Computed values

According to BLYP, Rb6Na2Au4BiSb3 in Cm has a calculated band gap of 0.81 eV.
At the SOGGA level, PdAu3Cu2In3 in P-62m shows a density of states within about 0.4 eV of the Fermi level of 0.324 states/eV per atom.
At the r2SCAN meta-GGA level, a neutral vacancy on the Mg sublattice (VMg) in MgZn2O3 in I-4m2 (30-atom simulation cell, with respect to the elemental phases) shows a formation energy of 8.81 eV.
According to r²SCAN+rVV10, the (001) surface plane of WMo2O6 in P42/mnm (thickness t = 16.2 Å) has a surface energy of 1.46 J/m².
At the HSE06 hybrid DFT level, the (110) surface plane of Fe2AlSi in P4/mmm (thickness t = 3.9 Å) shows a calculated band gap of 0.00 eV.
According to HSE06 hybrid DFT, the (100) surface plane of V7Rh in I4/mmm (thickness t = 10.4 Å) has a density of states within about 0.2 eV of the Fermi level of 0.642 states/eV per atom.
According to HSE06 hybrid DFT, a neutral vacancy on the Zr sublattice (VZr) in Y3ZrRh4 in P4/mmm (32-atom simulation cell, with respect to the elemental phases) (remark: doubtful: it includes the strain energy of another functional's geometry) has a formation energy of 3.33 eV.
According to HSE06 hybrid DFT, Sc substituting for Gd (site 1 of 3) in monoclinic Gd2O3 in C2/m (1 in 12) has a substitution energy of 0.13 eV.
According to HSE06 hybrid DFT, Y3Au2Al3 in P31m has a density of states within about 0.4 eV of the Fermi level of 0.475 states/eV per atom.
According to DFT (PBEsol), the (001) surface plane of Au2CuSn4 in C2/m (thickness t = 11.7 Å) has a work function of 4.36 eV.
According to HSE06 hybrid DFT, a substitutional Co impurity at the Ru site (CoRu) in B20 RuSi (1/16 substitution) has a calculated widest gap near the Fermi level of 0.349 eV, a calculated gap between filled and empty levels of 0.000 eV, a net spin moment of the cell of 1 μB and a largest spin moment on one atom of 1.520 μB. Measurements on undoped RuSi (P213) find a band gap of 0.31 eV (activated resistivity).
According to HSE06 hybrid DFT, Cr2Pd3Pt3 in Fmmm (remark: doubtful: it includes the strain energy of another functional's geometry) has an energy of mixing from CrPt3 and CrPd3 in the Pm-3m structure of -26.73 meV/atom.
At the DFT (PBEsol) level, the (110) surface of ScZrRuCo in P4mm (9.0 Å film) shows a surface energy of 2.13 J/m².
At the HSEsol level, the (101) surface plane of La4RhPd in P4/mcc (thickness t = 4.7 Å) (remark: doubtful: it includes the strain energy of another functional's geometry) shows a surface energy of 0.76 J/m².
At the HSE06 hybrid DFT level, a (100) film of V2MoAu (thickness: approx. 9 Å, indexing: ordered cell) (remark: doubtful: the cells may be in different spin or electronic states, so their differences needn't come from the stated change) shows a density of states within about 0.2 eV of the Fermi level of 0.559 states/eV per atom.
At the DFT (PBEsol) level, a substitutional Ru impurity at the Fe site (RuFe) (site 1 of 3) in Fe3Co5Ni2 in Cm (1/9 substitution) shows a lattice constant a of 15.19 Å, a lattice constant b of 2.462 Å, a lattice constant c of 5.885 Å, a mean distance from the doped site to its 12 nearest neighbours of 2.491 Å and a change in volume per atom of 0.242 %.
According to HSE06 hybrid DFT, the (110) surface plane of Zr2Co2Sn in Cmmm (thickness t = 11.2 Å) has a density of states within about 0.2 eV of the Fermi level of 0.545 states/eV per atom.
At the HSE06 hybrid DFT level, a neutral Mn-on-Ge antisite (MnGe) in a sheet of Mn2GeI6 (36-atom simulation cell, with respect to the elemental phases) (remark: not the ground state; doubtful: it includes the strain energy of another functional's geometry) shows a formation energy of -1.83 eV.
According to r2SCAN meta-GGA, TiRuRhAl in F-43m has a volume of 13.8 Å³ per atom.
At the r2SCAN meta-GGA level, a substitutional Ag impurity at the Hg site (AgHg) in Tl2HgSnSe4 in I-42m (1/4 substitution) shows a lattice constant a of 8.049 Å, a lattice constant c of 6.997 Å, a mean distance from the doped site to its 4 nearest neighbours of 2.749 Å and a change in volume per atom of -2.280 %.
According to MS-B86bl, the (010) surface plane of InGa3AlP5 in Cm (thickness t = 7.8 Å) (remark: doubtful: it includes the strain energy of another functional's geometry) has a surface energy of 0.70 J/m².
According to r2SCAN meta-GGA, a substitutional Pt impurity at the Cu site (PtCu) in Sc4AgCu in P4/mmm (1/4 substitution) has a spin polarisation near the Fermi level of 14.28 % and a largest spin moment on one atom of 0.543 μB.
At the r²SCAN+D3(BJ) level, a substitutional Co impurity at the Au site (CoAu) (6-fold site) in ordered AuBr0.5I0.5 in Cmme (1/16 substitution) shows a substitution energy of 0.59 eV.
According to HSE06 hybrid DFT, a (100) film of Ti2Pd2Ag (about 15 Å thick (on the ordered crystal's own axes), with Au for the outermost Pd) (remark: doubtful) has a work function of 3.71 eV.